DFT (PBE) gives wurtzite AlAs in P63mc an a of 4.047 angstrom, a unit cell dimension c of 6.651 angstrom, a density ρ of 3.587 g/cm3, a nearest-neighbor distance averaged over all atoms of 2.481 angstrom and a shortest interatomic contact of 2.481 angstrom. In experiments on AlAs (zincblende, F-43m), the density is 3.76 g/cm³ (calculated from lattice parameter).
DFT (PBE) predicts that ordered MgS0.5Se0.5 in P3m1 has an a of 4.150 angstrom and a unit cell dimension c of 6.678 angstrom.
PBE+D3(BJ) gives a Se atom occupying a Te lattice site (SeTe) (site 2 of 3) in tsumoite (BiTe) (16.7% Se) an a of 4.389 angstrom, a unit cell dimension c of 23.50 angstrom, a mean dopant-site bond length (CN = 3) of 2.926 angstrom and a lattice volume change on a per-atom basis of -2.457 %.
DFT (r2SCAN) gives an I atom occupying a Se lattice site (ISe) (site 1 of 2) in Cd3Hg3Se2Te4 in P1 (1 in 4) an a of 4.634 angstrom, a unit-cell edge length b of 7.969 angstrom, a unit cell dimension c of 12.13 angstrom, a mean dopant-site bond length (CN = 4) of 3.155 angstrom and a lattice volume change on a per-atom basis of 4.270 %.
DFT (PBE) predicts that a Cd atom occupying an In lattice site (CdIn) in CuAu-ordered In0.5Ga0.5Sb in P-4m2 (25% Cd) has an a of 4.514 angstrom, a unit cell dimension c of 6.466 angstrom, a mean dopant-site bond length (CN = 4) of 2.802 angstrom and a lattice volume change on a per-atom basis of -0.831 %.
DFT (PBEsol) predicts that Sc2Ni2Sn in P4/mbm has an a of 7.008 angstrom, a unit cell dimension c of 3.356 angstrom, a density ρ of 6.570 g/cm3, a nearest-neighbor distance averaged over all atoms of 2.592 angstrom and a shortest interatomic contact of 2.450 angstrom. Experiment gives Sc2Ni2Sn (P4/mbm) a = 7.093, c = 3.38 Å (diffraction).
DFT (r2SCAN) predicts that cubic La2O3 in Ia-3 has an a of 11.38 angstrom. Experiment gives it a = 11.4 Å (C-rare earth (bixbyite), not the stable form).
DFT (PBEsol) predicts that Sn substituting for Ga in wurtzite GaN in P63mc (1 in 18) has an a of 3.207 angstrom, a unit cell dimension c of 5.239 angstrom, a mean dopant-site bond length (CN = 4) of 2.087 angstrom and a lattice volume change on a per-atom basis of 2.702 %.
DFT (PBE) predicts that Pb2SnS2Se in P3m1 has an a of 4.261 angstrom and a unit cell dimension c of 10.44 angstrom.
DFT (r2SCAN) gives a Sb atom occupying a Mg lattice site (SbMg) in cubic double perovskite Ba2MgWO6 (1 in 4) an a of 8.218 angstrom, a mean dopant-site bond length (CN = 6) of 2.188 angstrom and a lattice volume change on a per-atom basis of 3.896 %.
DFT (PBEsol) gives TiVMnFe in P4mm an a of 2.872 angstrom, a unit cell dimension c of 5.773 angstrom, a density ρ of 7.306 g/cm3, a nearest-neighbor distance averaged over all atoms of 2.470 angstrom and a shortest interatomic contact of 2.440 angstrom.
DFT (r2SCAN) gives Ga5AlSb6 in P3m1 an a of 4.342 angstrom and a unit cell dimension c of 21.26 angstrom.